Simulation summary

formula, symmetry, method, result, measured
ScInO3, Pm-3m, MACE-MPA-0 (machine-learned potential), G_Hill 48.43 GPa; Hill-averaged Young's modulus 128.2 GPa; second-order elastic constant C11 254.6 GPa; second-order elastic constant C12 53.99 GPa; second-order elastic constant C44 28.34 GPa; Voigt-Reuss-Hill Poisson ratio ν_VRH 0.323, -
diamond-cubic Ge, Fd-3m, r²SCAN, G_Hill 54.93 GPa; Hill-averaged Young's modulus 131.8 GPa; second-order elastic constant C11 127.3 GPa; second-order elastic constant C12 45.91 GPa; second-order elastic constant C44 67.14 GPa, "shear modulus 52 GPa (300 K), Young's modulus 141 GPa (orientation average), C11 128.35 GPa (single crystal, 298 K), C12 48.3 GPa (single crystal, 300 K), C44 66.66 GPa (single crystal, 298 K)"
Al3PAs2, Imm2, GFN1-xTB (tight binding), "G_Hill 31.73 GPa; Hill-averaged Young's modulus 82.44 GPa; Voigt-Reuss-Hill Poisson ratio ν_VRH 0.299; estimated Vickers hardness (empirical correlation) 4.791 GPa; speed of sound (longitudinal, polycrystalline) 5.732 km s⁻¹; S-wave velocity of the polycrystalline material 3.069 km s⁻¹", -
Sn2GePb, P-4m2, PET-MAD-S 1.6 (machine-learned potential), G_Hill 18.32 GPa; Hill-averaged Young's modulus 48.14 GPa; second-order elastic constant C11 71.22 GPa; second-order elastic constant C12 24.39 GPa; second-order elastic constant C13 34.66 GPa; second-order elastic constant C33 58.71 GPa, -
K2TiO3, Immm, GGA-PBEsol, "G_Hill 50.74 GPa; Hill-averaged Young's modulus 123.3 GPa; Voigt-Reuss-Hill Poisson ratio ν_VRH 0.215; speed of sound (longitudinal, polycrystalline) 6.225 km s⁻¹; S-wave velocity of the polycrystalline material 3.751 km s⁻¹", -
ZnSiPAs, P3m1, GGA-PBEsol, G_Hill 35.92 GPa; Hill-averaged Young's modulus 92.84 GPa; second-order elastic constant C11 129.9 GPa; second-order elastic constant C12 67.75 GPa; second-order elastic constant C13 28.89 GPa; second-order elastic constant C33 159.8 GPa, -
wurtzite indium phosphide, -, Vashishta (force field), "G_Hill 31.88 GPa; Hill-averaged Young's modulus 82.68 GPa; energy difference ΔE with respect to the zincblende phase 3.97 meV/atom; Voigt-Reuss-Hill Poisson ratio ν_VRH 0.297; estimated Vickers hardness (empirical correlation) 4.814 GPa; speed of sound (longitudinal, polycrystalline) 4.853 km s⁻¹", "InP (F-43m): shear modulus 33 GPa, Young's modulus 86 GPa, Poisson's ratio 0.292 (isotropic average of measured elastic constants), longitudinal speed of sound 5.13 km/s; InP (sphalerite, F-43m): Knoop hardness 535 kgf/mm² (H15 load)"
Mn2Fe3PdNi4, P4mm, SevenNet-0 (machine-learned potential), G_Hill 56.41 GPa; Hill-averaged Young's modulus 148.4 GPa; second-order elastic constant C11 192.6 GPa; second-order elastic constant C12 61.40 GPa; second-order elastic constant C13 126.3 GPa; second-order elastic constant C33 255.0 GPa, -